Computed values

| Crystal | Symmetry | Case | Method | Remark | Result | experiment |
|---|---|---|---|---|---|---|
| SnGeO2S2 | Cmmm | at 16 GPa | revPBE+D3(BJ) | - | volume 13.9 Å³ per atom | - |
| monoclinic Sn$_2$GeC | Pm | - | LAK | - | calculated band gap 0.00 eV | - |
| face-centered cubic Co | - | - | r²SCAN | - | net magnetic moment 1.88 μB per atom | saturation moment per atom = 1.7 μB (fcc, bulk phase value) |
| monoclinic Cs$_2$Co$_2$Ga$_2$O$_7$ | C2/m | - | r²SCAN | - | net magnetic moment 0.00 μB per atom | - |
| trigonal In$_3$Ga$_3$Al$_2$As$_8$ | P3m1 | - | GFN1-xTB (tight binding) | - | volume 24.1 Å³ per atom | - |
| cubic GeTiO$_4$ | F$\bar{4}$3m | - | r²SCAN | - | calculated band gap 4.79 eV | - |
| rhombohedral BiRuO$_3$ | R3m | - | MACE-MPA-0 (machine-learned potential) | - | bulk modulus 117 GPa | - |
| SnPtTe4 | P-3m1 | - | PBEsol | doubtful: it includes the strain energy of another functional's geometry | formation energy -0.24 eV per atom | - |
| monoclinic PtPdSi$_2$ | Cc | (010)-plane biaxial strain: +3% | MACE-MPA-0 (machine-learned potential) | - | energy relative to the unstrained cell 17.04 meV/atom; mean in-plane stress, positive in tension 5.801 GPa | - |
| cubic ordered Mg$_{0.75}$Cd$_{0.25}$Se | P$\bar{4}$3m | - | HSE06@PBE | - | calculated smallest direct gap 2.792 eV | - |
| Ta3Co8Al | C2/m | at 4.5 GPa | SCAN | - | calculated band gap 0.00 eV | - |
| monoclinic ordered GeS$_{0.75}$Se$_{1.25}$ | C2 | (001)-plane biaxial strain: -2% | PBE | doubtful | hole mass (harmonic mean over directions) 0.576 m_e | - |
| trigonal TaZr$_5$C$_4$Si$_2$ | P$\bar{3}$m1 | - | PET-OMat-S (machine-learned potential) | - | elastic constant C44 117.9 GPa | - |
| CaMg2Bi2 | P-3m1 | -0.5% biaxial strain in the (0001) plane | r²SCAN | without LO-TO splitting | highest zone-center phonon frequency 241 cm⁻¹ | - |
| Ga2AlN2As | P3m1 | - | PBEsol | - | density of states within about 0.2 eV of the Fermi level 0.160 states/eV per atom | - |
| hexagonal LiNbS$_2$ | P$\bar{6}$m2 | (0001)-plane biaxial strain: -1.5% | PBEsol | - | density of states within about 0.4 eV of the Fermi level 0.326 states/eV per atom; energy relative to the unstrained cell 4.303 meV/atom; mean in-plane stress, positive in tension -2.788 GPa | - |
| monoclinic GaB$_3$N$_3$As | Cm | - | LDA | doubtful: the gap is so narrow that the bands may be inverted | mean electron effective mass 0.70 electron masses | - |
| hexagonal MoAs | P6$_3$/mmc | - | PET-OMat-S (machine-learned potential) | - | volume 16.3 Å³ per atom | - |
| trigonal TiO$_2$ | P3$_1$21 | +0.75% uniaxial strain parallel to [0001] | Buckingham (force field) | - | volume 21.4 Å³ per atom | unstrained TiO2 (P42/mnm): volume = 10.39 Å³/atom (300 K, diffraction) |
| cubic ordered MgTe$_{0.25}$Se$_{0.75}$ | P$\bar{4}$3m | - | PBEsol | - | bulk modulus 45 GPa | - |
| orthorhombic Fe$_2$OF$_3$ | Cmcm | (001)-plane biaxial strain: -0.5% | PBE | not the ground state | volume 12.0 Å³ per atom | - |
| rhombohedral InCu$_3$O$_2$ | R$\bar{3}$m | at p = 5 GPa | PBEsol | - | lattice constant a 5.549 Å; lattice constant c 9.661 Å; density 6.526 g/cm³; mean distance to the nearest neighbour 1.912 Å; shortest distance from O to its first shell of neighbours 1.826 Å; longest distance from O to its first shell of neighbours 1.826 Å | - |
| Ag6GaSb | Pmm2 | -2.25% uniaxial strain along [100], other dimensions held | PBEsol | - | density of states within about 0.2 eV of the Fermi level 0.283 states/eV per atom; energy relative to the unstrained cell 4.183 meV/atom; uniaxial stress, positive in tension -3.508 GPa | - |
| orthorhombic Mg$_3$FeB$_8$ | Cmmm | (001)-plane biaxial strain: +0.5% | PBE | - | volume 9.0 Å³ per atom | - |
| cubic ordered Si$_{0.375}$Ge$_{0.625}$ | P$\bar{4}$3m | - | r²SCAN | without LO-TO splitting | highest zone-center phonon frequency 409 cm⁻¹ | - |
| Fe2Co2PtNi | P4mm | -1.2% biaxial strain in the (001) plane | MACE-MPA-0 (machine-learned potential) | - | energy relative to the unstrained cell 1.169 meV/atom; mean in-plane stress, positive in tension -1.247 GPa | - |
| ordered Sn$_{0.5}$Ge$_{0.5}$Se | - | 2D slab, ε$_{biax}$ = +4% in plane | HSE06 | doubtful | electron affinity 3.62 eV | - |
| monoclinic V$_3$MoSe$_6$Te$_2$ | Pm | lattice parameters set to W$_3$MoSe$_6$Te$_2$ values | rev-vdW-DF2 | - | density of states within about 0.4 eV of the Fermi level 0.570 states/eV per atom; spin polarisation near the Fermi level -11.17 %; largest spin moment on one atom 0.839 μB | - |
| WV2MoO10 | P-4 | - | r²SCAN | - | largest spin moment on one atom 0.980 μB | - |
| tetragonal ordered Hf$_{0.2}$Zr$_{0.8}$N | I4/m | - | PET-MAD-S 1.6 (machine-learned potential) | - | volume 12.1 Å³ per atom | - |
| wurtzite BP | - | - | LDA | - | lowest optical phonon at the zone centre (negative if imaginary) 217.9 cm⁻¹ | - |
| MgTiO3 | P4mm | at 5 GPa | LDA | doubtful | mean electron effective mass 0.78 electron masses | - |